{"formula": "AlGa2TiP4", "sg": "Pm", "case": "constrained to the InGa2AlP4 lattice", "xc": "DFT (LDA)", "electronic density of states near the Fermi level (within about 0.2 eV) [states/eV per atom]": 0.505, "maximum site-projected spin moment [μB]": 0.000}
{"formula": "thiospinel Co2ZnS4", "case": "under biaxial strain of +2.4% in the (110) plane, other dimensions fixed", "xc": "DFT-PBEsol", "remark": "doubtful", "direction-averaged hole mass mh (harmonic mean) [m₀]": 1.873}
{"formula": "SnInAg", "sg": "Cm", "xc": "DFT-PBE", "mean atomic volume [Å³/atom]": 23.8}
{"formula": "ordered Sr0.5Ba0.5RuO3", "sg": "P4/mmm", "case": "under biaxial strain of -1% in the (001) plane", "xc": "DFT-PBEsol", "magnetic moment per atom [μ_B/atom]": 0.32}
{"formula": "Be", "sg": "P63/mmc", "case": "under biaxial strain of +0.8% in the (0001) plane", "xc": "DFT-PBEsol", "relative change in the (0001) interplanar spacing [%]": -0.037}
{"formula": "ordered CuIn0.5Ga0.5O2", "sg": "P-3m1", "xc": "DFT-PBE", "bulk modulus K [GPa]": 133}
{"formula": "InKSe2", "sg": "I-42d", "xc": "DFT-PBE", "mean atomic volume [Å³/atom]": 34.5, "lab value": "InKSe2 (C2/c): volume 31.17 Å³/atom (diffraction)"}
{"formula": "CoSbO3", "sg": "P4mm", "xc": "rev-vdW-DF2", "maximum site-projected spin moment [μB]": 2.530}
{"formula": "In3AlN4", "sg": "Pm", "case": "+1% uniaxial strain along [100]", "xc": "DFT (r2SCAN)", "average electron effective mass [m₀]": 0.10}
{"formula": "zinc-blende CdS", "sg": "F-43m", "xc": "RPBE", "mean atomic volume [Å³/atom]": 27.1, "lab value": "volume 24.81 Å³/atom (diffraction)"}
{"formula": "Mn6SnGeC2", "sg": "P4/mmm", "case": "-1.5% biaxial strain in the (001) plane", "xc": "DFT-PBEsol", "lattice parameter a [Å]": 3.736, "unit-cell parameter c [Å]": 7.648, "calculated density [g cm⁻³]": 8.477, "average nearest-neighbor distance [Å]": 2.030, "minimum first-shell distance around Mn [Å]": 1.870, "maximum distance from Mn to its first-shell neighbors [Å]": 1.912}
{"formula": "ordered W0.75Mo0.25O2", "sg": "P-6m2", "xc": "r2SCAN+rVV10", "bulk modulus K [GPa]": 118}
{"formula": "rhombohedral LaAlO3", "sg": "R-3c", "case": "+2.4% uniaxial strain along [1-100], other dimensions held", "xc": "DFT (LDA)", "static dielectric constant ε0": 26.7, "lab value": "unstrained LaAlO3 (R-3c): static permittivity 24 (single crystal, 300 K, at 10 GHz)"}
{"formula": "ordered Ga0.75Al0.25Sb", "sg": "Pmm2", "xc": "HSE06@PBE", "remark": "doubtful: the step to a band edge, which was taken from another method's bands, may not hold here", "calculated direct band gap [eV]": 0.965}
{"formula": "CuAu-I ordered In0.5Ga0.5As", "case": "under biaxial strain of +1.5% in the (001) plane", "xc": "PET-MAD-S 1.6 (machine-learned potential)", "remark": "without LO-TO splitting", "highest phonon wavenumber at q = 0 (without LO–TO splitting) [cm-1]": 235}
{"formula": "K2TaNbO6", "sg": "Fm-3m", "xc": "HSE06@PBE", "calculated direct band gap [eV]": 3.709}